First-principles data

According to r2SCAN+rVV10, against HSE06's band edges, Ag on Zn's site in Mg4ZnSe5 in R3m has an energy of the defect's acceptor level (E$_{VBM}$ = 0) of 1.22 eV and a deepest defect energy level (above the VBM or below the CBM, whichever is closer) of 1.22 eV.
According to DFT-r2SCAN, Sc11Cu4Al9 in Cmmm has a shear modulus μ of 52 GPa and an E-modulus of 131 GPa.
According to r2SCAN+U, Ni$_{16}$SnSi$_{15}$O$_{48}$ in P1, no. 1 has an enthalpy of formation of -2.28 eV/atom.
According to DFT-r2SCAN, Hf$_{2}$V$_{3}$Co in R$\bar{3}$m, no. 166 has a calculated band gap E$_{g}$ of 0.00 eV.
Experimentally, Ta (P-421m) has a volume of 18.41 Å³/atom (diffraction). At the DFT-PBEsol level, tetragonal Ta in P4$_{2}$/mnm, no. 136 shows an average volume per atom of 18.1 A^3/atom.
At the an estimate of Ce³⁺'s light (r2SCAN+U ΔSCF and a learned potential's force constants, scaled to measurement) level, K$_{3}$GdI$_{6}$ in C2, no. 5 shows an estimated E$_{em}$ (Ce³⁺, 5d→4f) of 3.14 eV.
At the DFT-r2SCAN level, Hg$_{8}$Cd$_{7}$PtO$_{16}$ in C2/m, no. 12 shows a crystallographic density D$_{x}$ of 9.51 g/cm3, an energy relative to competing phases of 39 meV/atom and a crystal binding energy relative to isolated atoms of 2.72 eV/atom.
According to DFT-r2SCAN, the inverse perovskite Ti$_{3}$InN(3 1 0) surface has a specific surface energy of 1.95 J/m².
According to DFT-r2SCAN, the LaBO$_{3}$(2 1 1) surface in Pnma, no. 62 has a specific surface energy of 0.88 J/m².
According to DFT-r2SCAN, ErFeIr in Imma, no. 74 has an incompressibility of 158 GPa.
According to r2SCANh, Bi$_{7}$Ti$_{16}$SbO$_{44}$ in P1, no. 1 has a magnetic moment of 0.00 μB/atom.
At the r2SCAN+U level, NiVO4 in Cmcm shows an enthalpy of formation of -1.69 eV/atom.
According to DFT-r2SCAN, Ir$_{7}$MoN$_{16}$ in P1, no. 1 has a crystallographic density D$_{x}$ of 12.45 g/cm3, an energy relative to competing phases of 368 meV/atom and a crystal binding energy relative to isolated atoms of 5.21 eV/atom.
At the r2SCAN+rVV10 level, the CuTeSe(2 0 1) surface in P2$_{1}$3, no. 198 shows a specific surface energy of 0.44 J/m².
According to DFT-r2SCAN, Zr$_{2}$Fe$_{3}$Ir in P6$_{3}$/mmc, no. 194 has an enthalpy of formation of -0.41 eV/atom.
According to DFT-r2SCAN, Ga$_{2}$Ti$_{2}$O$_{7}$ in P2/m, no. 10 has an enthalpy of formation of -2.75 eV/atom.
At the DFT-r2SCAN level, the MgCdSn$_{2}$P$_{4}$(1 0 0) surface in I$\bar{4}$, no. 82 shows an ionization potential of 5.16 eV.
According to DFT-r2SCAN, the TiNbIr$_{2}$(1 1 1) surface in P4/mmm, no. 123 has a specific surface energy of 1.97 J/m².
According to the study of doping limits (r2SCAN+rVV10, against HSE06's band edges), RhPS in P2$_{1}$3, no. 198 has an n-type doping limit below the conduction band minimum of -0.24 eV and a lowest Fermi level attainable by p-type doping, referenced to the VBM of 0.11 eV.
According to DFT-r2SCAN, ZrFe$_{6}$Ge$_{4}$ in R$\bar{3}$m, no. 166 has an average volume per atom of 13.7 A^3/atom.
According to r2SCAN+rVV10, half-Heusler NbCoSn has an enthalpy of formation of -0.32 eV/atom.
At the r2SCAN+rVV10 level, the 1T-PdTe$_{2}$(10$\bar{1}$0) surface shows a specific surface energy of 0.61 J/m².
According to DFT-r2SCAN, the (01-18) surface of Ni3Si4 in R-3m (no spin) has a work function of 4.53 eV.
At the DFT-r2SCAN level, the F interstitial in SrNb$_{4}$O$_{6}$ in P4/mmm, no. 123 (remark: with the framework broken) shows a binding energy of a single interstitial F atom of 3.54 eV.
At the DFT-r2SCAN level, TaSn$_{2}$ in Fddd, no. 70 shows an elongation of the Wulff polyhedron of 1.05, a flatness of the crystal's equilibrium form of 1.066, a proportion of the equilibrium particle surface occupied by the dominant facet type of 32 %, an average surface energy of the equilibrium crystal shape of 1.19 J/m², a nanoparticle formation energy (size 5 nm) of 0.223 eV/atom and an ECS sphericity of 0.93.
At the RPBE level, the Tm$_{3}$Ir$_{2}$Cd(0 0 1) surface in P4/mmm, no. 123 shows a RPBE E$_{ad}$(OH) of -1.89 eV, a RPBE E$_{ad}$(OOH) of 3.35 eV and a DFT-RPBE adsorption energy of OH relative to that of OOH of -5.236 eV.
In experiments on Cu4TiSe4 (cubic, sulvanite-related 2x2x2 superstructure, F-43c), the smallest direct gap is 1.31 eV (powder, diffuse reflectance) and the band gap is 1.15 eV (film, spectroscopic ellipsometry). At the DFT-HSE06 level, Cu$_{4}$TiSe$_{4}$ in I$\bar{4}$2m, no. 121 shows a calculated direct band gap of 2.47 eV and a calculated electronic band gap E$_{g}$ with SOC included of 2.04 eV.
At the DFT-r2SCAN level, Bi$_{7}$Ta$_{3}$O$_{18}$ in P1, no. 1 shows a calculated band gap E$_{g}$ of 3.00 eV.
According to the study of a molecule's splitting in DFT (r2SCAN, on a path from the gas that only a learned potential relaxed), the Th$_{2}$Zn$_{2}$Te(0001) surface in R$\bar{3}$m, no. 166 (remark: on (0001)) has an energy barrier for dissociating gaseous H$_{2}$ on the surface (r²SCAN) of 0 eV.
According to DFT-r2SCAN, the (101) surface of Ag16Mg7HgGe8O32 in I-4 (remark: may be polar) has a specific surface energy of 0.84 J/m².
According to DFT-r2SCAN, Er$_{2}$FeIr$_{3}$ in P6$_{3}$/mmc, no. 194 has a crystallographic density D$_{x}$ of 15.59 g/cm3, an energy relative to competing phases of 26 meV/atom and a DOS at E$_{F}$ of 0.58 per eV per atom.
At the r2SCAN+rVV10 level, the Cu$_{2}$ZnSnTeSe$_{3}$(1 1 1) surface in P1, no. 1 (remark: may be polar) shows a specific surface energy of 0.58 J/m².